formula & space group & method & remark & result & expt. \\
\hline
In$_3$Pt$_2$ & P$\bar{3}$m1 & DFT-PBE & doubtful: it includes the strain energy of another functional's geometry & ΔE$_f$ -0.4 eV atom⁻¹ & - \\
As$_3$MoTaW & P3m1 & SevenNet-0 (machine-learned potential) & - & ΔE$_f$ -0.2 eV atom⁻¹ & - \\
ClF$_3$Li$_4$ & Pm$\bar{3}$m & DFT-PBEsol & - & theoretical electronic band gap 7.4 eV & - \\
AlB2-type VB2 & P6/mmm & DFT-PBEsol & - & atomic volume 8 Å^3/atom & volume = 7.82 Å³/atom (diffraction) \\